Within evGW@r²SCAN, Y2VPO8 (space group I-4m2) is found to have a calculated Eg of 6.91 eV.
Within HISS, In3Ga3Se2STe3 (space group P1, no. 1) is found to have a calculated Eg of 1.30 eV.
ordered CdSe0.5Te0.5 (space group P-4m2, no. 115) was studied in hybrid DFT (HSE06), where its calculated Eg equals 1.32 eV.
Within DFT (LDA), Li2Ba2SbAs (space group P-6m2) is found to have a calculated Eg of 0.61 eV.
YAsO4 (space group I41/a) (on the lattice of ScAsO4) was studied in r²SCANh, where its calculated Eg equals 6.76 eV.
Within hybrid DFT (HSE06), SrMgIn2Zn2 (space group P-3m1) is found to have a calculated Eg of 0.00 eV.
Within GW (G0W0 from HSE06), MgZnGeSe2S2 (space group C2, no. 5) is found to have a calculated Eg of 3.44 eV.
SnNb2O6 (space group C2/c, no. 15) ([100] axis strained uniaxially by -3.6%) was studied in hybrid DFT (HSE06), where its calculated Eg equals 2.47 eV. When unstrained SnNb2O6 (C2/c) is measured, the band gap is 2.4 eV.
LaScP2 (space group P4/mmm) (on the lattice of LaYP2) was studied in HSE12s, where its calculated Eg equals 0.00 eV.
MgO2 (space group Pa-3) (-1.5% uniaxial strain along [001]) was studied in WC, where its calculated Eg equals 3.68 eV. Experimentally, MgO2 (Pa-3) has an optical gap of 4.41 eV (nanostructure, UV-Vis absorption).
Within HISS, Cu2O (space group Pn-3m) (at 8 GPa) is found to have a calculated Eg of 2.84 eV. In the lab, Cu2O (Pn-3m) at ambient pressure shows a band gap of 2.2 eV (0 K).
ordered AlTe0.5Se0.5 (space group C2, no. 5) was studied in hybrid DFT (HSE06), where its calculated Eg equals 0.00 eV.
Within DD-r²SCANH, CsRbAg2Te2 (space group P-3m1, no. 164) (lattice fixed to that of CsKAg2Te2) is found to have a calculated Eg of 1.47 eV.
Within WC, rock-salt SrO (space group Fm-3m) (+2.4% biaxial strain in the (110) plane) is found to have a calculated Eg of 3.12 eV. In the lab, unstrained SrO (Fm-3m) shows a band gap of 6.0 eV.
MnRuZn4 (space group P4/mmm, no. 123) was studied in hybrid DFT (HSE06) (remark: doubtful: the cell isn't fully relaxed), where its calculated Eg equals 0.00 eV.
Within HISS, TiRuCoGa (space group F-43m, no. 216) (2 GPa) (remark: doubtful) is found to have a calculated Eg of 0.76 eV.